Computed values

At the TASK level, the (100) surface of SrSeO3 (P21/m) (16.9 Å film) shows a VBM depth below vacuum of 5.13 eV.

According to r2SCAN, neutral V_Zn (site 4 of 4) in Hf3 Sc1 Zn8 (P3m1, no. 156) (36-atom simulation cell) has an average nearest-neighbor outward relaxation at the defect site of -0.016 Å and a maximum displacement of a host atom from its unrelaxed position of 0.122 Å.

According to PBEsol, the (100) facet of Co3 Ru2 (C2/m, no. 12) (slab thickness = 7.2 Å) has a N(E) within ~0.2 eV of EF of 1.678 states/eV per atom, a spin polarisation near the Fermi level of -14.72 % and a maximum spin magnetic moment on a single atom of 1.345 Bohr magnetons.

At the HSE06 level, Ag2 Cl4 Cu1 Li1 (I-42m, no. 121) shows an enthalpy of formation of -0.94 eV per atom.

According to MACE-MPA-0 (machine-learned potential), neutral Nᵢ in C2 Ga2 Mn1 Mo3 (P3m1, no. 156) (pure-element reservoirs, 32-atom supercell) has a formation energy of 0.29 eV.

According to rVV10, a nanosheet of Br3 Rh1 (C2/m, no. 12) (layer count 2) has an electron affinity (EA) of 4.97 eV.

At the HSE03 level, the (110) facet of Ir3 Mg1 Nb2 (P4/mmm, no. 123) (slab thickness = 6.2 Å) shows a computed bandgap energy of 0.00 eV.

At the N12-SX level, the (010) facet of Mg3 O6 W1 (P2₁/c, no. 14) (slab thickness = 10.6 Å) shows a VBM depth below vacuum of 6.67 eV.

At the PBEsol level, F3 In3 O3 W1 (R3, no. 146) shows an absorption edge at α = 10 μm⁻¹ of 2.140 eV, a 589 nm reflectivity of 33.41 %, an index of refraction n for 589 nm light of 3.704, a 589 nm extinction coefficient of 0.349, an index of refraction n for 193 nm light of 1.994 and a 193 nm extinction coefficient of 1.292.

At the optB88-vdW level, Sn_Mg in zinc-blende MgSe (F-43m, no. 216) (substitution level 1/27) (remark: doubtful: it includes the strain energy of another functional's geometry) shows a substitution energy E_sub of 2.79 eV.

At the PBEsol level, the (110) facet of Mg1 Nb2 Rh3 (P4/mmm, no. 123) (slab thickness = 8.2 Å) shows a N(E) within ~0.2 eV of EF of 0.821 states/eV per atom.

According to r2SCAN+SOC, the (11-20) facet of C1 Mo2 N1 Ta2 (P-3m1, no. 164) (slab thickness = 9.3 Å) has an E_surf of 2.82 J/m^2.

As measured, Cs2 Se3 (Cmc21) has a volume of 37.86 Å³/atom (diffraction). At the PET-OMAD-S+D3(BJ) (machine-learned potential) level, Cs2 Se3 (Cmc2₁, no. 36) shows a V/N of 32.4 Å³/atom.

According to HSE06, the (110) facet of Mg1 Pt5 Zn4 (P4/mmm, no. 123) (slab thickness = 8.1 Å) has a computed bandgap energy of 0.00 eV.

At the HISS level, Co1 H6 K2 O8 P2 (C2/m, no. 12) shows a computed largest Eg near the Fermi energy of 6.438 eV, a computed energy separation between the highest filled and lowest empty states of 6.438 eV and a maximum spin magnetic moment on a single atom of 2.743 Bohr magnetons.

According to r2SCAN, the (110) facet of Al1 Au5 Zn4 (P4/mmm, no. 123) (slab thickness = 6.7 Å) has an average nearest-neighbor distance ⟨dNN⟩ of 2.680 Å, a film thickness t from the outermost nuclear positions of 5.099 Å and a closest atom–atom distance of 2.648 Å.

At the PBEsol+U level, the (010) facet of O3 Ti1 Zn1 (Cmc2₁, no. 36) (slab thickness = 20.5 Å) shows a VBM depth below vacuum of 6.38 eV.

At the HSE06 level, the (010) facet of LiC₂HO₂ (P-1, no. 2) (slab thickness = 9.4 Å) shows a film thickness t from the outermost nuclear positions of 7.769 Å and a closest atom–atom distance of 1.082 Å.

At the r2SCAN level, the (100) surface of LaPdNiGe2 (P4/nmm) (4.2 Å film) shows a N(E) within ~0.2 eV of EF of 0.693 states/eV per atom.

According to PET-MAD-S 1.6 (machine-learned potential), the (100) facet of Br1 H1 K2 O1 (P2₁/m, no. 11) (slab thickness = 6.3 Å) has an E_surf of 0.22 J/m^2.

At the r2SCAN level, Cs2RuF2I4 (I4/mmm) (remark: doubtful) shows an electron effective mass m* of 6.74 m₀.

At the r2SCAN+SOC level, the (001) facet of Ir1 Nb8 (Fmmm, no. 69) (slab thickness = 13.7 Å) (remark: doubtful: it includes the strain energy of another functional's geometry) shows an E_surf of 2.55 J/m^2.

At the rMS-RPBEl level, the (100) facet of Ga1 I2 (C2, no. 5) (slab thickness = 12.4 Å) (remark: doubtful: it includes the strain energy of another functional's geometry) shows an E_surf of -0.02 J/m^2.

According to HSE03, Ca1 La2 Zn3 (P4/mmm, no. 123) has a computed bandgap energy of 0.00 eV.

At the r2SCAN-L level, Sn_Ta (16-fold site) in Co7 Nb3 Ta3 (R3m, no. 160) (substitution level 1/12) (remark: doubtful: it includes the strain energy of another functional's geometry) shows a substitution energy E_sub of 0.34 eV.

At the r2SCAN level, the (11-20) facet of Cl1 H1 O1 Sr1 (P6₃mc, no. 186) (slab thickness = 10.3 Å) shows an E_surf of 0.51 J/m^2.

At the r2SCAN level, the (11-20) facet of As2 Mg1 O6 (P-31m, no. 162) (slab thickness = 9.6 Å) shows an E_surf of 1.44 J/m^2.

According to OFR2, S_N (site 2 of 3) in Hf3 N7 Zr4 (R3, no. 146) (substitution level 1/14) has a N(E) within ~0.4 eV of EF of 0.343 states/eV per atom.

According to r2SCAN+D3(BJ), a neutral O interstitial in Hf2Se3Te (Pm) (24-atom cell) has a computed largest Eg near the Fermi energy of 0.663 eV and a computed energy separation between the highest filled and lowest empty states of 0.663 eV.

At the r2SCAN level, the (100) facet of Co1 Ir3 (Imm2, no. 44) (slab thickness = 8.1 Å) (remark: doubtful: it includes the strain energy of another functional's geometry) shows an E_surf of 3.07 J/m^2.

According to PBEsol, the (010) facet of Cu3 F2 O2 (P2₁/c, no. 14) (slab thickness = 9.0 Å) (remark: doubtful: the cell isn't fully relaxed) has an E_surf of 0.68 J/m^2.

According to PBEsol+DMFT, Hf5 Ni1 (P2/m, no. 10) has a computed bandgap energy of 0.00 eV.